Simulation summary

Calculations on MnRb3Cl5 (space group I4/mcm, #140) with r2SCAN+U+rVV10 yield a constant-volume specific heat capacity at 298 K of 0.442 J/(g K).
With r2SCAN, we obtain for Ca2Si5N8 (space group Cc, #9) (remark: signs depend on the cell's orientation) an ionic contribution to the Pockels coefficient r13 of -0.60 pm/V, an ionic contribution to the Pockels coefficient r23 of -0.21 pm/V, an ionic contribution to the Pockels coefficient r33 of -0.56 pm/V, an ionic contribution to the Pockels coefficient r42 of 0.02 pm/V, an ionic contribution to the Pockels coefficient r62 of 0.06 pm/V and an ionic contribution to the Pockels coefficient r11 of -0.08 pm/V.
With r2SCAN, we obtain for NaKSO4 (space group P3m1, #156) a cell volume per atom of 13.8 A^3/atom. Experimentally, it has a volume of 13.96 Å³/atom (diffraction).
Calculations on Sn2RuNiNb2 (space group I-42d, #122) (at 600 K) with r2SCAN yield an a-axis lattice thermal conductivity of 6.7 W m-1 K-1, a κL,b of 6.7 W m-1 K-1 and a LTC along the c-axis of 6.1 W m-1 K-1.
With r2SCAN, we obtain for MoV4S8 (space group P6_3/mmc, #194) (remark: may be too low, without LO-TO splitting) a largest phonon frequency in the Brillouin zone of 449 1/cm.
With r2SCAN, we obtain for GaAlP2O8 (space group C2, #5) a static dielectric constant of 4.2.
With HSE06 + SOC, we obtain for InBiTe3 (space group P2_1/m, #11) an undoped Seebeck coefficient α at 300 K (scattering rate ∝ DOS) of -323 μV K⁻¹, an undoped Seebeck coefficient α at 600 K (scattering rate ∝ DOS) of -226 μV K⁻¹ and an undoped Seebeck coefficient α at 900 K (scattering rate ∝ DOS) of -173 μV K⁻¹.
Calculations on AgNd3SiS7 (space group P6_3, #173) (at 600 K) with r2SCAN yield a median phonon MFP for thermal transport of 14 nm, a median speed of heat-carrying phonons of 2.4 km s⁻¹ and a median τ of heat-carrying phonons of 6.7 ps.
With r2SCAN+rVV10, we obtain for 2H-molybdenum disulfide (at 300 K) a median heat-carrier speed in the most thermally conductive direction of 3.4 km s⁻¹ and a τ_median of heat carriers along the axis of largest κ of 29 ps.
Calculations on Ge3PO4F3 (space group P1, #1) with r2SCAN (remark: signs depend on the cell's orientation) yield a second-order non-linear optical coefficient d11 of -0.77 pm/V, a second-order non-linear optical coefficient d13 of -0.73 pm/V, a second-order non-linear optical coefficient d33 of 0.35 pm/V, a second-order non-linear optical coefficient d23 of -0.34 pm/V, a second-order non-linear optical coefficient d31 of -0.33 pm/V and a second-order non-linear optical coefficient d32 of -0.31 pm/V.
With r2SCAN + SOC, we obtain for Cu2MoO4 (space group Fddd) a ni at 900 K of 3.2e+16 cm^-3.
With r2SCAN+rVV10, we obtain for In3AlSb4 (space group I-42m) (remark: without LO-TO splitting) a highest phonon wavenumber at q = 0 (without LO–TO splitting) of 305 1/cm.